r2SCAN gives Rb₂ZnH₄(1 0 0) (space group Pnma, No. 62) (outermost layer Rb, subsurface H, from the bulk band edges) an IP of 3.92 eV.
r2SCAN+U predicts that BaCaCrF₇(1 1 1) (space group P2/c, No. 13) (outermost layer 4 F, subsurface 3 F) has a perpendicular relaxation of the outermost fluorine atoms away from the slab's central plane of -0.08 Å.
r2SCAN gives the (100) surface of PtSbS (space group P213) (ending in SbS over Pt) a specific surface energy of 0.37 J/m².
r2SCAN+rVV10 gives IrI₂Cl (space group C2/m, No. 12) an E_hull of 18 meV per atom, a cohesive energy per atom of 3.32 eV/atom, a mass density of 6.68 g cm⁻³ and a SOC-corrected formation energy of -0.355 eV/atom.
HSE06 gives MgZn₃S₄(2 1 0) (space group P-43m, No. 215) (outermost layer half a layer of Zn, subsurface half a layer of S, Zn (out of MgZn) and 2 S, from the bulk band edges) a conduction band minimum below the vacuum level of 3.02 eV.
HSE06 predicts that a Li atom occupying a Ca lattice site in burpalite (Na₂CaZrSi₂O₇F₂) (remark: further charges may be stable) has a (1−/0) level relative to the valence band maximum of 1.09 eV and a (1−/0) level's depth below the conduction band minimum of 5.64 eV.
r2SCAN+rVV10 with HSE06 band edges predicts that N on S's site in Rb3Ac2BiS6 (space group C2/m) (site 8j at 0.23 0.34 0.71) has a number of unpaired electrons in the +3 charge state of 2, a number of unpaired electrons in the +2 charge state of 1, a number of unpaired electrons in the +1 charge state of 0.00, a number of unpaired electrons in the 0 charge state of 1 and a number of unpaired electrons in the -1 charge state of 0.00.
r2SCAN with HSE06 band edges predicts that Sb on the Cd site in CdSbS₂Cl (space group Pnma, No. 62) (in the growth that favours it most) (remark: further charges may be stable) has a formation energy E_f of the defect with charge +3 for a Fermi level at the top of the valence band of -1.87 eV, a formation energy E_f of the defect with charge +2 for a Fermi level at the top of the valence band of -1.39 eV and a formation energy E_f of the defect with charge +1 for a Fermi level at the top of the valence band of -1.01 eV.
r2SCAN with HSE06 band edges predicts that a Cl atom occupying an O lattice site in alpha-HfW₂O₈ (site 4a at 0.48 0.48 0.48) (remark: further charges may be stable) has a (0/1+) level relative to the valence band maximum of 3.87 eV and a (0/1+) level's depth below the conduction band minimum of 1.57 eV.
HSE06 predicts that Pb₃SnTe₄(1 1 1) (space group P4/mmm, No. 123) (outermost layer half a layer of SnTe, subsurface PbTe, from the bulk band edges) has a conduction band minimum below the vacuum level of 3.72 eV.
r2SCAN predicts that a neutral Al vacancy in rhombohedral Al4C3 (space group R-3m) (site 6c at 0 0 0.29, Al-rich) has a formation energy of 4.12 eV.
r2SCAN gives Ca₂InRhO₆(0 1 0) (space group P2₁/c, No. 14) (outermost layer O, subsurface O and Ca, from the bulk band edges) a conduction band minimum below the vacuum level of 5.56 eV.
r2SCAN+rVV10 with HSE06 band edges predicts that Y vacancy in Y3Au3Bi4 (space group I-43d) (in the growth that favours it most) (remark: further charges may be stable) has a formation energy E_f of the defect with charge 0 for a Fermi level at the top of the valence band of 2.02 eV, a formation energy E_f of the defect with charge -1 for a Fermi level at the top of the valence band of 2.13 eV, a formation energy E_f of the defect with charge -2 for a Fermi level at the top of the valence band of 2.49 eV and a formation energy E_f of the defect with charge -3 for a Fermi level at the top of the valence band of 2.74 eV.
As measured, CsPbBr3 (perovskite, Pnma) has an ionisation energy of 5.5 eV (film, ultraviolet photoelectron spectroscopy). r2SCAN+rVV10 gives orthorhombic CsPbBr₃(0 0 1) (space group Pnma, No. 62) (outermost layer 2 Br, subsurface Br, from the bulk band edges) an IP of 5.63 eV.
r2SCAN gives SrNi₂Ge₂(1 0 1) (space group I4/mmm, No. 139) (outermost layer Ge, subsurface Ni) a WF of 4.34 eV.
r2SCAN+rVV10 gives Ag₂PbIrBr₈ (space group P2/m, No. 10) a net magnetization of 0.03 μB per atom.
r2SCAN predicts that In₃SeS₃(2 1 1) (space group I-43m, No. 217) (outermost layer half a layer of S, subsurface In₂S₂ and, on the other side, outermost layer half a layer of S, subsurface In₃SeS₃) has a mean specific surface energy of 0.27 J/m² and a mean direction-averaged surface stress (tensile positive) of 0.4 N/m.
CCSD(T) embedded in RPA+ gives migration of the O vacancy in Al₂O₃ (θ-phase, charge state +2) (remark: not checked against measurements) a hopping barrier ΔE_mig (single hop, 3rd shortest distance, d = 2.70 Å) of 2.79 eV.
r2SCAN gives a neutral O vacancy in Ca₃SiO (space group Pnma, No. 62) (O-rich) a formation energy of 7.32 eV.
r2SCAN gives a neutral Nb vacancy in BaNb₈O₁₄ (space group Pbam, No. 55) (site 8i at 0.12 0.58 0.23, Nb-rich) a ΔEf without atomic relaxation of 6.45 eV.
r2SCAN+rVV10 predicts that a self-trapped hole polaron in HgGa₄Sb₄Te (space group R3m, No. 160) (remark: no self-trapped carrier was found) has a trapping energy E_trap of 0.00 eV.
r2SCAN+rVV10 with HSE06 band edges gives a N atom occupying a Te lattice site in defect chalcopyrite ZnAl₂Te₄ (remark: further charges may be stable) a ZPL (e⁻ capture at q = 0) of 1.98 eV, a Franck-Condon shift dFC for capture of an electron by a center of charge 0 of 0.34 eV, an average phonon energy for electron capture in charge state 0 of 22 meV, a S (Huang–Rhys, lower bound) for e⁻ capture at q = 0 of 15.5, a classical CC-diagram barrier to nonradiative electron trapping by a defect of charge 0 of 1.95 eV and a peak photon energy emitted if electron capture by the 0 charge state is radiative of 1.63 eV.
HSE06 predicts that interstitial Cd in CdSnF6 (space group R-3) (remark: further charges may be stable) has a (1+/2+) level relative to the valence band maximum of 5.46 eV and a (1+/2+) level's depth below the conduction band minimum of 0.80 eV.
r2SCAN+rVV10 with HSE06 band edges predicts that O vacancy in Rb5LiO2Te (space group P4/mmm) (in the growth that favours it most) (remark: further charges may be stable) has a formation energy ΔEf with the Fermi level at the center of the bandgap of 0.36 eV.
r2SCAN with HSE06 band edges predicts that a native Mg interstitial in inverse spinel Mg₂SnO₄ (space group Imma, No. 74) (remark: further charges may be stable) has a number of unpaired electrons in the +2 charge state of 0.00 and a number of unpaired electrons in the +1 charge state of 1.
r2SCAN with HSE06 band edges gives a Cl atom occupying an O lattice site in K₂TiO₃ (space group Cmcm, No. 63) (site 4c at 0 0.84 0.25) a zero-phonon line for hole capture in charge state 0 of 3.80 eV, a dFC (hole capture, initial charge state 0) of 1.13 eV, an average phonon energy ⟨ħω⟩ for hole trapping at a defect of charge 0 of 62 meV, a lower bound to the Huang-Rhys S factor for hole capture at a centre in charge state 0 of 18.3, a crossing-point barrier for nonradiative multiphonon hole capture by the center in charge state 0 of 1.57 eV and a peak emission energy Eem for hole capture at charge 0 (if radiative) of 2.67 eV.
r2SCAN predicts that a neutral Sr vacancy in Ba2SrCu3F14 (space group C2/c) (Sr-rich) has a formation energy of 11.77 eV.
HSE06 gives a C atom occupying an O lattice site in YOF (space group P2₁/c, No. 14) (remark: further charges may be stable) a (2+/4+) level relative to the valence band maximum of 2.44 eV, a (2+/4+) level's depth below the conduction band minimum of 4.22 eV, a (1+/2+) level relative to the valence band maximum of 2.85 eV, a (1+/2+) level's depth below the conduction band minimum of 3.81 eV, a (0/1+) level relative to the valence band maximum of 3.23 eV and a (0/1+) level's depth below the conduction band minimum of 3.43 eV.
HSE06 gives Al on Zn's site in ZnSiAsP (space group Cc) a (0/1+) level relative to the valence band maximum of 1.77 eV and a (0/1+) level's depth below the conduction band minimum of 0.04 eV.
HSE06 predicts that a F–B defect pair (Fᵢ–B_Si) in 4H-SiC (space group P6₃mc, No. 186) (remark: B_Si–F_i can rearrange into a lower defect) has a binding energy of the complex (positive if bound) for B_Si′ + Fᵢ• → (B_Si–Fᵢ)× of 1.95 eV and a binding energy of the complex (positive if bound) for B_Si′ + Fᵢ′ → (B_Si–Fᵢ)′′ of -0.59 eV.
r2SCAN predicts that a configurationally random alloy of (YₓCa₁₋ₓ)₂Ru₂O₇ (x = 0.375) (space group Fd-3m, No. 227) has an alloy mixing energy E_mix of -25.9 meV per atom, a mixing enthalpy interaction parameter of -0.608 eV per shared site, a net magnetic spin moment μ_spin of 0.00 μB per atom, a mass density of 5.43 g cm⁻³ and a relative volume of mixing ΔV_mix/V_Vegard of 0.0 %.
r2SCAN with HSE06 band edges predicts that Mn on Sc's site in YScO2Se (space group P21/m) has a (0/1+) level relative to the valence band maximum of 0.05 eV, a (0/1+) level's depth below the conduction band minimum of 3.20 eV, a (1−/0) level relative to the valence band maximum of 1.17 eV and a (1−/0) level's depth below the conduction band minimum of 2.08 eV.